DFT (PBE) gives cubic CsAg (space group P-43m) a net magnetic moment μ of 0.00 μB per atom.

DFT (PBEsol) gives Mn5Si3 (space group P63/mcm) a net magnetic moment μ of 0.04 μB per atom.

r2SCAN+rVV10 gives trigonal SrAlSiH (space group P3m1) a mean atomic volume of 18.9 Å³/atom.

r2SCAN+D4 gives orthorhombic LuBiTe2S (space group Pnma) an E_f of -1.09 eV per atom.

DFT (r2SCAN) predicts that NaTaN2 (space group R-3m) has a density ρ of 8.11 g/cc, an E_compound − E_competing phases of -171 meV atom⁻¹ and a cohesion energy of 5.76 eV per atom.

r2SCAN+U gives triclinic Cs3CoFe3O8 (space group P1) an E_f of -1.62 eV per atom.

DFT (r2SCAN) predicts that EuIrSb (space group I41md) has a density ρ of 10.20 g/cc, an E_compound − E_competing phases of 77 meV atom⁻¹, a cohesion energy of 4.69 eV per atom and a DOS at E_F of 0.94 per eV per atom.

DFT (PBE) predicts that hexagonal TiCuSi (space group P-62m) has a mean atomic volume of 13.9 Å³/atom.

DFT (r2SCAN) predicts that Sr3Fe2O5Cl2 (space group I4/mmm) has a mean atomic volume of 15.5 Å³/atom. As measured, it has a volume of 15.31 Å³/atom (diffraction).

DFT (r2SCAN) gives MoRuGe (space group Pnma) an E_f of -0.08 eV per atom.

DFT (PBE) predicts that NiPt(BO3)2 (space group R-3) has a density ρ of 6.63 g/cc, an E_compound − E_competing phases of 38 meV atom⁻¹ and a cohesion energy of 5.61 eV per atom.

DFT (r2SCAN) gives perovskite RbPdF3 a maximum local magnetic moment of 1.22 μ_B, a μ_0M of 0.00 T and a min(E_non-FM) − E_FM of -385 meV per magnetic atom.

DFT (PBE) predicts that cubic perovskite potassium magnesium hydride has a net magnetic moment μ of 0.00 μB per atom.

DFT (PBE) predicts that orthorhombic Sm2LuO4I (space group Cmcm) (remark: 4f levels left out) has a calculated direct band gap of 4.20 eV.

DFT (r2SCAN) gives orthorhombic TaNbW2B4 (space group Pmm2) a density ρ of 13.17 g/cc, an E_compound − E_competing phases of 0 meV atom⁻¹, a cohesion energy of 7.52 eV per atom and a DOS at E_F of 0.35 per eV per atom.

DFT (PBE) gives orthorhombic MnSiB (space group Pmn21) (no spin) a density ρ of 4.97 g/cc, a cohesion energy of 4.99 eV per atom and a DOS at E_F of 0.43 per eV per atom.

DFT (r2SCAN) gives rhombohedral Ra3Er4O9 (space group R-3) a density ρ of 9.11 g/cc.

DFT (r2SCAN) gives monoclinic Ba2Eu(BO3)2 (space group Cm) a mean atomic volume of 14.9 Å³/atom.

r2SCAN+U gives tetragonal AlV2O4 (space group I41/amd) an E_f of -2.77 eV per atom.

DFT (r2SCAN) gives LaPaO4 (space group P4/mmm) a net magnetic moment μ of 0.00 μB per atom.

hybrid DFT (HSE06) gives orthorhombic Na2HfO3 (sodium hafnate) (space group Immm) a net magnetic moment μ of 0.00 μB per atom.

r2SCAN+U gives Ba2MnTaO6 (space group I4/mmm) a G of 89 GPa and an E-modulus of 222 GPa.

DFT (r2SCAN) gives tetragonal Li5EuPbSn (space group P4/mmm) a G of 25.3 GPa and an E-modulus of 60 GPa.

DFT (PBE) predicts that CsCl-type FeCo has a maximum local magnetic moment of 2.81 μ_B, a μ_0M of 2.30 T, an abs((N_↑ − N_↓)/(N_↑ + N_↓)) at E_F of 58 % and a min(E_non-FM) − E_FM of 223 meV per magnetic atom. When FeCo (Pm-3m) is measured, the ordered moment is 3.05 μB (ordered CsCl type, for Fe, approximate) and the saturation magnetisation is 2.433 T (wairauite).